DFT results

Q: What does DFT-PBEsol give for Mn3Si in Fm-3m (-0.5% biaxial strain in the (001) plane) (remark: doubtful)?
A: The volume per atom is 10.7 Å3/atom.
Experiment gives unstrained Mn3Si (Fm-3m) a volume of 11.67 Å³/atom (diffraction).

Q: What does vdW-DF2 give for Pb$_{4}$AsSbBr$_{2}$ in P2/m, #10?
A: The volume per atom is 36.2 Å3/atom.

Task: estimate the DFT (LDA) result for InPd$_{3}$ in Pm$\bar{3}$m, #221 (+3.6% equibiaxial strain in (110)).
Answer: volume per atom 15.8 Å3/atom

Task: estimate the vdW-DF-cx result for HfNbB$_{2}$ in Amm2, #38.
Answer: volume per atom 12.0 Å3/atom

Task: estimate the HSE06+D3 result for krypton in Fm$\bar{3}$m, #225 (at a pressure of 1.5 GPa).
Answer: volume per atom 39.9 Å3/atom

Task: estimate the DFT-r2SCAN result for Ti4CrMoNi2 in P4/mmm (remark: doubtful: the cells may be in different spin or electronic states, so their differences needn't come from the stated change).
Answer: volume per atom 14.1 Å3/atom

Task: estimate the DFT-PBEsol result for Co$_{4}$Ir in C2/m, #12.
Answer: volume per atom 11.2 Å3/atom

Q: What does vdW-DF-C09 give for ZnHfN2 in P3m1?
A: The volume per atom is 12.0 Å3/atom.

Q: What does MACE-MPA-0 (machine-learned potential) give for Sn$_{2}$TiZrSe$_{2}$ in P4mm, #99 (at a pressure of 1 GPa)?
A: The volume per atom is 21.4 Å3/atom.

Q: What does MACE-MPA-0 (machine-learned potential) give for Ni$_{2}$Ir$_{6}$Ta in C2/m, #12?
A: The volume per atom is 14.0 Å3/atom.

Q: What does PET-OMat-S (machine-learned potential) give for Os$_{2}$Pu in P6$_{3}$/mmc, #194?
A: The volume per atom is 18.0 Å3/atom.
Experiment gives Os2Pu (Fd-3m) a volume of 17.79 Å³/atom (diffraction).

Q: What does DFT-r2SCAN give for AlAsS$_{2}$ in P2/c, #13 (at a pressure of 3 GPa)?
A: The volume per atom is 18.7 Å3/atom.

Task: estimate the DFT-r2SCAN result for In$_{4}$AgNi$_{7}$ in Imm2, #44 (at a pressure of 5 GPa).
Answer: volume per atom 13.9 Å3/atom

Q: What does DFT-PBEsol give for Hg2GeSiAs4 in Fmm2 (remark: doubtful: it relaxed to a cell whose proportions differ from the given one's by over 8%)?
A: The volume per atom is 24.9 Å3/atom.

Task: estimate the DFT-HSE06 result for LiLuTe2 in R-3m.
Answer: volume per atom 27.7 Å3/atom

Q: What does vdW-DF3-opt1 give for Ga3AlAsBi3 in Pmm2?
A: The volume per atom is 29.4 Å3/atom.

Task: estimate the MACE-MPA-0 (machine-learned potential) result for SrZn3Ga in I4mm.
Answer: volume per atom 21.0 Å3/atom

Task: estimate the MS2 result for SbGaO$_{2}$Se in P4mm, #99.
Answer: volume per atom 16.4 Å3/atom

Q: What does PET-MAD-S 1.6 (machine-learned potential) give for HfVCN in R3m, #160 (-0.75% uniaxial strain parallel to [1$\bar{1}$00])?
A: The volume per atom is 10.4 Å3/atom.

Q: What does DFT-HSE06 give for β-tungsten monoboride?
A: The volume per atom is 10.3 Å3/atom.
In experiments on WB (I41/amd), the volume is 10.27 Å³/atom (diffraction).

Task: estimate the DFT-HSE06 result for TaTiNb$_{2}$C$_{4}$ in P3m1, #156.
Answer: volume per atom 12.6 Å3/atom

Q: What does r2SCAN+rVV10 give for Ti$_{4}$SiC$_{5}$ in R3m, #160?
A: The volume per atom is 11.8 Å3/atom.

Q: What does HSE06+D3 give for carbon dioxide in Pbcn, #60 (-1.5% equibiaxial strain in (100))?
A: The volume per atom is 15.2 Å3/atom.
Experimentally, unstrained CO2 (Pa-3) has a volume of 14.82 Å³/atom (150 K, diffraction).

Task: estimate the DFT-r2SCAN result for HgCuAgGeTe$_{4}$ in I$\bar{4}$, #82.
Answer: volume per atom 30.4 Å3/atom

Q: What does MACE-MPA-0 (machine-learned potential) give for AlB2N2P in P3m1 (at 6 GPa)?
A: The volume per atom is 9.4 Å3/atom.

Q: What does DFT-PBEsol give for Mg4ZrAg5 in P4/mmm (-0.5% biaxial strain in the (110) plane)?
A: The volume per atom is 17.8 Å3/atom.

Task: estimate the DFT-PBEsol result for InNi$_{2}$ in P$\bar{3}$m1, #164.
Answer: volume per atom 13.3 Å3/atom
Experimentally, InNi2 (P63/mmc) has a volume of 12.97 Å³/atom (diffraction).

Q: What does PET-OMAD-S (machine-learned potential) give for SnSrS$_{2}$ in Pmc2$_{1}$, #26?
A: The volume per atom is 25.6 Å3/atom.

Task: estimate the PET-OMat-S+D3(BJ) (machine-learned potential) result for indium selenobromide in P2$_{1}$/m, #11.
Answer: volume per atom 27.9 Å3/atom

Q: What does EAM (force field) give for FeAgCo$_{4}$ in Pmm2, #25?
A: The volume per atom is 12.4 Å3/atom.

Task: estimate the DFT-r2SCAN result for ZrMnLi$_{2}$Se$_{4}$ in P2/m, #10 ((001)-layered antiferromagnetic order).
Answer: volume per atom 20.5 Å3/atom

Q: What does DFT-PBEsol give for spinel cadmium aluminum oxide (at a pressure of 4 GPa)?
A: The volume per atom is 10.3 Å3/atom.